Computed values

| crystal | symmetry | functional | atomic volume [Å3/atom] | experiment |
|---|---|---|---|---|
| 1T-TiTe₂ | P-3m1 | vdW-DF-cx | 25.7 | volume 26.76 Å³/atom (diffraction) |
| NbSnO₄ | Cm | HSEsol | 12.8 | - |
| chalcopyrite InLiTe₂ | - | r2SCAN+rVV10 | 32.7 | - |
| Al₄PtTb₂Si₂ | I4/mmm | DFT-r2SCAN | 18.8 | - |
| Si₂Te | P2/c | optB86b-vdW | 25.3 | - |
| ZnIrHf | Cmcm | DFT-r2SCAN | 16.7 | - |
| Sc₄Sb₃ | I-43d | r2SCAN+rVV10 | 23.4 | - |
| BiMn₂O₆P | Pnma | r2SCAN+U | 13.2 | - |
| TlSc | P4/mmm | DFT-r2SCAN | 22.9 | - |
| FeAl2O4 | Fd-3m | DFT-r2SCAN | 9.6 | volume 9.69 Å³/atom (diffraction) |
| A-type Y2O3 | P-3m1 | DFT-r2SCAN | 13.5 | Y2O3 (Ia-3): volume 14.87 Å³/atom (diffraction) |
| VZn₂BiO₆ | P-1 | DFT-r2SCAN | 13.0 | - |
| SnSe₂ | Fd-3m | DFT-r2SCAN | 27.2 | SnSe2 (P-3m1): volume 25.74 Å³/atom (diffraction) |
| Be₂CdMgSe₄ | I-42m | r2SCAN+rVV10 | 21.7 | - |
| ZnAgMg₄ | I422 | DFT-r2SCAN | 19.9 | - |
| Zr5Cu6 | Cmmm | DFT-r2SCAN | 16.9 | - |
| TiZr₂C₃ | Immm | DFT-r2SCAN | 12.2 | - |
| α-Cu₂BaSe₂ | - | HSE06+D3 | 20.6 | volume 21.78 Å³/atom (diffraction) |
| InNiF₆ | R-3 | DFT-r2SCAN | 12.8 | - |
| Sr2Cu(AsO4)2 | C2/m | r2SCAN+U | 15.4 | - |
| Al₄W₂Ca | I4/mmm | DFT-r2SCAN | 17.2 | - |
| Na2SO3 | P-3 | DFT-HSE06 | 13.3 | volume 13.10 Å³/atom (diffraction) |
| Mg2HgZnSe4 | I-42m | r2SCAN+rVV10 | 25.7 | - |
| CsGdSiS4 | P212121 | DFT-r2SCAN | 27.6 | volume 27.00 Å³/atom (diffraction) |
| Ni₂TeO₃Cl₂ | P2₁/m | r2SCAN+U | 16.5 | - |
| Zn2CoTa2O8 | C2/c | DFT-r2SCAN | 12.3 | - |
| ZnBaOS | Cmcm | r2SCAN+rVV10 | 19.2 | volume 19.47 Å³/atom (240 K, diffraction) |
| TlHClF | Ima2 | optB86b-vdW | 20.7 | - |
| IrNiP | F-43m | DFT-r2SCAN | 13.1 | - |
| BiNiO3 | P-1 | r2SCAN+U | 11.8 | - |
| InNi₆Ta | P6₃/mmc | r2SCAN+rVV10 | 12.1 | - |
| ZnCaTeS | R3m | DFT-r2SCAN | 30.2 | - |